Computed values

[r2SCAN+SOC] CrPt4 (I4/m) (remark: not the ground state): average DOS within approximately ±0.2 eV of the Fermi level = 1.272 states/eV per atom, maximum local spin moment = 3.240 μ_B, largest single-atom μ_orb (magnitude) = 0.144 μ_B
[r²SCAN] Heusler ZrRu₂Sn, (001) biaxial strain, ε = +1%: average DOS within approximately ±0.2 eV of the Fermi level = 0.082 states/eV per atom, E_strained − E_unstrained = 4.059 meV per atom, ⟨σ∥⟩ (tension positive) = 3.872 GPa
[r²SCAN] Zr4NiPd (P4/mmm): average DOS within approximately ±0.2 eV of the Fermi level = 0.766 states/eV per atom
[HSE06] ZrTaAg (P4/nmm): average DOS within approximately ±0.2 eV of the Fermi level = 0.740 states/eV per atom
[HSE12] RuCoNiAl3 (P4mm), +2% biaxial strain in the (001) plane, other dimensions held: average DOS within approximately ±0.2 eV of the Fermi level = 0.174 states/eV per atom, E_strained − E_unstrained = 13.78 meV per atom, ⟨σ∥⟩ (tension positive) = 8.734 GPa
[AM05] MoPt2Co (P4/mmm): average DOS within approximately ±0.2 eV of the Fermi level = 1.094 states/eV per atom, Fermi-surface average of vF = 3.121 10⁵ m/s, spin polarisation in the vicinity of the Fermi level = -59.62 %, maximum local spin moment = 2.005 μ_B
[BEEF-vdW] rhombohedral LaFeO₃: average DOS within approximately ±0.2 eV of the Fermi level = 0.602 states/eV per atom, spin polarisation in the vicinity of the Fermi level = -50.25 %, maximum local spin moment = 3.028 μ_B; vs lab value: LaFeO3 (Pnma): ordered moment 4.65 μB (for Fe, 43 K, neutron powder diffraction)
[MS2] BaCuAl₂ (R3̄m): average DOS within approximately ±0.2 eV of the Fermi level = 0.763 states/eV per atom, Fermi-surface average of vF = 4.293 10⁵ m/s
[mBEEF] MgTi (Cmme): average DOS within approximately ±0.2 eV of the Fermi level = 0.570 states/eV per atom, Fermi-surface average of vF = 3.054 10⁵ m/s
[LDA] TiMoReS₆ (Cm): average DOS within approximately ±0.2 eV of the Fermi level = 0.201 states/eV per atom
[r2SCAN+rVV10] NbFePt₂ (P4/mmm), keeping the NbZnPt₂ lattice: average DOS within approximately ±0.2 eV of the Fermi level = 0.868 states/eV per atom, Fermi-surface average of vF = 2.931 10⁵ m/s, spin polarisation in the vicinity of the Fermi level = 3.23 %, maximum local spin moment = 2.926 μ_B
[GGA-PBEsol] MnGa (P2₁3): average DOS within approximately ±0.2 eV of the Fermi level = 0.883 states/eV per atom, spin polarisation in the vicinity of the Fermi level = -24.74 %, maximum local spin moment = 2.087 μ_B
[GGA-PBEsol] Ba₂RuAlO₆ (Fm3̄m) (remark: not the ground state): average DOS within approximately ±0.2 eV of the Fermi level = 0.249 states/eV per atom, spin polarisation in the vicinity of the Fermi level = 41.67 %, polycrystalline shear modulus in the Voigt-Reuss-Hill approximation = 100.0 GPa, E_VRH = 251.2 GPa, elastic stiffness c11 = 268.3 GPa, elastic stiffness c12 = 123.3 GPa
[GGA-PBEsol] Ti₄In₃ (P6/mmm): average DOS within approximately ±0.2 eV of the Fermi level = 0.537 states/eV per atom, polycrystalline shear modulus in the Voigt-Reuss-Hill approximation = 73.95 GPa, E_VRH = 180.7 GPa, elastic stiffness c11 = 206.9 GPa, elastic stiffness c12 = 58.99 GPa, elastic stiffness c13 = 57.98 GPa
[GGA-PBEsol] TaTi₅C₃ (P31m): average DOS within approximately ±0.2 eV of the Fermi level = 0.888 states/eV per atom, elastic stiffness c11 = 363.6 GPa, elastic stiffness c12 = 61.87 GPa, elastic stiffness c13 = 66.40 GPa, elastic stiffness c33 = 307.1 GPa, elastic stiffness c44 = 7.90 GPa
[HSE12] ordered Hf₀.₅Ti₀.₅Au (P4mm): average DOS within approximately ±0.2 eV of the Fermi level = 0.364 states/eV per atom, Fermi-surface average of vF = 6.066 10⁵ m/s